Simulation summary

r2SCAN+D3(BJ) predicts that CdCl₂ [R-3m] ((0001) biaxial strain, ε = -1.5%) (remark: without LO-TO splitting) has a top zone-centre optical mode of 238 cm-1. AM05 gives In₄ScSbAs₅N [P3m1] a density of states within about 0.4 eV of the Fermi energy of 0.174 states/eV per atom. MACE-MPA-0 (machine-learned potential) predicts that rock-salt AgF [Fm-3m] ((110) biaxial strain, ε = -1%) has a strain energy of -0.002 meV/atom and an average in-plane stress (tensile positive) of 0.003 GPa. SevenNet-0 (machine-learned potential) gives CuZn₂O₃ [P6₃mc] an enthalpy of formation of -1.11 eV/atom. PBEsol predicts that Co2PtPd2Ni3 [Pmm2] (+1.5% shear strain between [001] and [100]) has a mean nearest-neighbour (NN) spacing of 2.520 Å, a smallest first-neighbour distance of nickel of 2.497 Å and a maximum distance from Ni to its first-shell neighbors of 2.666 Å. LAK gives RuGe [P63/mmc] an enthalpy of formation of 0.16 eV/atom. PBE predicts that In₃ScO₆ [R3] has a unit-cell edge length a of 5.523 Å, a c lattice constant of 14.71 Å, a ρ of 6.221 g/cm3 and a mean nearest-neighbour (NN) spacing of 2.127 Å. PBEsol gives a sheet of TiMoSeTe3 (on the lattice of WMoSeTe3) a mean nearest-neighbour (NN) spacing of 2.605 Å, a geometric thickness (center to center of the outermost atoms) of 3.766 Å and an average Ti-site bond length (6 nearest neighbors) of 2.680 Å. PET-OMat-S (machine-learned potential) predicts that Ti₂VPt [Fm-3m] has a lowest zone-center optical phonon frequency (negative if imaginary) of 180.6 cm-1. PBE gives spinel TiS₂ (remark: without LO-TO splitting) a top zone-centre optical mode of 368 cm-1. PET-MAD-S 1.6+D3(BJ) (machine-learned potential) gives Ga4Se3S [P3m1] an enthalpy of formation of -0.72 eV/atom. PBEsol gives rock-salt AgCl [Fm-3m] a volume of 20.2 Å3/atom. When it is measured, the volume is 21.33 Å³/atom (diffraction). SevenNet-0 (machine-learned potential) predicts that Cd₂ZnS₂Se [P3m1] (+2.4% strain applied along the [11-20] axis) has a strain energy of 2.037 meV/atom and a σ_uniaxial (tensile > 0) of 1.081 GPa. PET-MAD-S 1.6 (machine-learned potential) predicts that SnSi₄C₅ [P3m1] has a volume of 11.5 Å3/atom. PBEsol predicts that zinc-blende BP ((001) biaxial strain, ε = -3%) has a strain energy of 27.04 meV/atom and an average in-plane stress (tensile positive) of -12.97 GPa. r2SCAN predicts that HfTiSn2S8 [C2/m] (+3% shear strain between [100] and [010]) has a strain energy of 2.066 meV/atom and a shear stress of 0.970 GPa. PBEsol gives fergusonite YNbO4 [C2/c] (+0.75% uniaxial strain along [001]) a lowest zone-center optical phonon frequency (negative if imaginary) of 131.8 cm-1, an ε_∞ (isotropic average) of 4.917 and an orientationally averaged refractive index in the long-wavelength limit of 2.217. PBEsol0 gives CuGaW₂O₈ [P2] a calculated minimum direct band gap of 2.134 eV. rev-vdW-DF2 predicts that Sn₅O₆ [P2₁/c] has a volume of 17.9 Å3/atom. r2SCAN predicts that Ag₂MnO₃ [Cmc2₁] has a total magnetic moment per atom of 0.50 μB/atom. rSCAN gives WRu₂N₃ [P-6m2] a density of states within about 0.2 eV of the Fermi energy of 0.686 states/eV per atom. LDA gives CdSnAs₂ [R-3m] a volume of 21.8 Å3/atom. PBE predicts that Y₃InN₄ [R-3m] (remark: without LO-TO splitting) has a top zone-centre optical mode of 553 cm-1. PBEsol predicts that tetragonal KSbF₆ [P4₂/mcm] (at a pressure of 2.5 GPa) has a unit-cell edge length a of 5.120 Å, a c lattice constant of 9.393 Å, a ρ of 3.707 g/cm3, a mean nearest-neighbour (NN) spacing of 1.974 Å, a smallest first-neighbour distance of antimony of 1.896 Å and a maximum distance from Sb to its first-shell neighbors of 1.912 Å. In experiments on KSbF6 (P42/mcm) at ambient pressure, a = 5.16, c = 10.07 Å (single crystal, single-crystal X-ray diffraction). In experiments on KSbF6 (cubic, Ia-3) at ambient pressure, the density is 3.457 g/cm³. PBEsol gives Si₃C [R3m] (at a pressure of 20 GPa) a unit-cell edge length a of 2.955 Å, a c lattice constant of 18.96 Å, a ρ of 3.346 g/cm3, a mean nearest-neighbour (NN) spacing of 1.939 Å, a smallest first-neighbour distance of silicon of 1.817 Å and a maximum distance from Si to its first-shell neighbors of 2.320 Å. PBE gives a 2D sheet of Ga₂Sb₂S₃Te₂Se a calculated band gap E_g of 0.68 eV. PBE predicts that Ga₆AlP₇ [R3m] (+1% strain applied along the [11-20] axis) has a calculated minimum direct band gap of 1.531 eV. PET-OMAD-S+D3(BJ) (machine-learned potential) gives Mo₄SSe₇ [Cm] (at a pressure of 1 GPa) a volume of 18.1 Å3/atom. PET-OMat-S (machine-learned potential) gives Sn₃Sb₂ [Pn-3m] ((001) biaxial strain, ε = -1%) a volume of 36.2 Å3/atom. LDA predicts that SrMn2As2 [P-3m1] (+2% biaxial strain in the (0001) plane, other dimensions held) (remark: not the ground state) has a calculated band gap E_g of 0.00 eV. r2SCAN predicts that SrCaO₂ [R-3m] (ε = +2.4% along [0001], all other strain components zero) has an electron effective mass m* of 0.55 m₀. PBEsol predicts that SiTi [Fm-3m] (-0.5% biaxial strain in the (001) plane) has a density of states at the Fermi level of 0.283 states/eV per atom, an average band velocity magnitude at E_F of 3.187 10⁵ m/s and an average in-plane stress (tensile positive) of -1.574 GPa.